DFT results

Calculations on the (11-20) surface of Ni2AsSb in P-6m2 (3.8 Å film) with DFT (PBEsol) yield a mean nearest-neighbour distance of 2.340 Å, an extent of the slab's atomic coordinates along the surface normal of 2.727 Å and a shortest interatomic distance of 2.293 Å.
Calculations on the MgAg2 (110) surface in C2/m (5.9 Å thick film) with PET-OMat-S (machine-learned potential) yield a specific surface energy of 0.8 J/m^2.
Calculations on InGa2Al3As5P in Cm with HSE06@PBE yield a calculated VBM–CBM gap of 1.8 eV.
With DFT-LDA, we obtain for an isolated sheet of Mo2Te3S in Cm (2L) (remark: doubtful) an E_vac − E_CBM of 4.0 eV.
With DFT (PBEsol), we obtain for the 3C-silicon carbide (110) surface in F-43m (d_slab = 4.6 Å, hydrogen termination) a calculated VBM–CBM gap of 2.5 eV. Experimentally, bulk SiC (3C, F-43m) has a band gap of 2.3 eV (indirect).
With r2SCAN meta-GGA, we obtain for an isolated sheet of rhombohedral antimony telluride (2L) a calculated minimum direct energy gap of 0.617 eV.
Calculations on CdMgZn2Te4 in Pm with DFT-LDA yield a hole conductivity effective mass (directional harmonic mean) of 0.241 m_e and an excess enthalpy over a mechanical mixture of Pm CdZn3Te4 and Pm CdMg3Te4 of 15.56 meV atom⁻¹.
With PBE0, we obtain for the xenotime yttrium phosphate (110) surface in I4_1/amd (7.3 Å thick film) a calculated VBM–CBM gap of 7.0 eV. Experimentally, bulk YPO4 (I41/amd) has an optical gap of 8.55 eV (powder, 7 K, exciton peak in VUV luminescence excitation spectrum).
With revPBE, we obtain for the Fe2CoPd (110) surface in P4/mmm (5.7 Å thick film) (remark: doubtful) a DOS spin polarization near EF of -60.19 %.
Calculations on neutral B at an interstitial site (B_i) in Co2Ni2Si7Ge in Fmm2 (supercell of 24 atoms) with DFT (PBE) yield a greatest distance moved by any host atom of 0.485 Å.
With HSEsol, we obtain for the hexagonal yttrium oxide (0001) surface in P-3m1 (17.4 Å thick film) a calculated minimum direct energy gap of 5.637 eV. Measurements on bulk Y2O3 (Ia-3) find a band gap of 5.6 eV (approximate).
Calculations on a sheet of alpha-SnO in P4/nmm (3 layers) with DFT-LDA yield an ionisation energy of 4.4 eV. Experimentally, SnO (P4/nmm) has an ionisation energy of 4.65 eV (film, p-type, measured in air, photoelectron spectroscopy in air).